First-principles data

Crystal, Space group, System, Theory, Remark, Result, experiment
RuRh3In4, R3, -, "phonons alone in r2SCAN, at 300 K", -, "mean free path of electrons at 300 K in r2SCAN, with any correction for spin-orbit coupling 4.0 nm; phonon-limited resistivity at 300 K in r2SCAN, with any correction for spin-orbit coupling 52.25 μΩ cm", -
Lu4GeAs3, Pm-3m, -, r2SCAN, -, density 9.02 g/cm³; energy above competing phases 58 meV/atom; cohesive energy 5.16 eV/atom; states at Fermi level 0.25 per eV per atom, -
LiAg6Au, Fm-3m, -, r2SCAN, -, density 10.39 g/cm³; cohesive energy 2.86 eV/atom; states at Fermi level 0.25 per eV per atom, -
BaSr2Hf6N9, P-3m1, -, "r2SCAN, from the optical spectrum", -, plasma energy of the free electrons 4.65 eV, -
Mn15WO32, Fmmm, -, r2SCAN+U, -, formation energy -1.87 eV/atom, -
CoAlSi6, R-3, -, r2SCAN, -, density 3.51 g/cm³; energy above competing phases 152 meV/atom; cohesive energy 4.55 eV/atom, -
TcRu2RhB4, P-6m2, spin-orbit: if heavy, anisotropic Eliashberg theory in r2SCAN, -, "superconducting temperature by anisotropic Eliashberg theory in r2SCAN, with any correction for spin-orbit coupling 0.1 K", -
Cu11Zn3GeS15, Cm, -, r2SCAN, -, shear modulus 25 GPa; Young's modulus 68 GPa, -
PbHf3O8, P2, -, G0W0 from r2SCAN (with r2SCAN's spin-orbit coupling added), -, computed least direct gap by G0W0 with spin-orbit coupling 4.45 eV; computed excess of the least direct gap over the band gap by G0W0 with spin-orbit coupling 0.04 eV, -
TmHO, F-43m, -, r2SCAN, 4f levels left out, computed band gap 4.30 eV, -
Na9Li3Fe6(PO4)8, R3, -, "r2SCAN+U, with HSE06's ε∞", -, "highest vibration at Γ, with the longitudinal shift 1128 cm⁻¹; polar coupling factor 1/ε∞ − 1/ε0 0.276", -
Mg2HfB6, Cmmm, -, r2SCAN, -, volume 9.6 Å³/atom, -
CaO2, C2/c, -, HSE06, -, computed band gap 5.30 eV, -
SrTiO3, R-3c, -, HSE06, -, formation energy -3.27 eV/atom, "SrTiO3 (Pm-3m): formation enthalpy -1671 kJ/mol (298 K, Kubaschewski's thermochemical tables)"
CoNiSi4, P4/mmm, "(201) surface, no spin", r2SCAN, -, surface energy 1.71 J/m2, -
Li5GaN4, I-4m2, -, r2SCAN, -, bulk modulus 88 GPa, -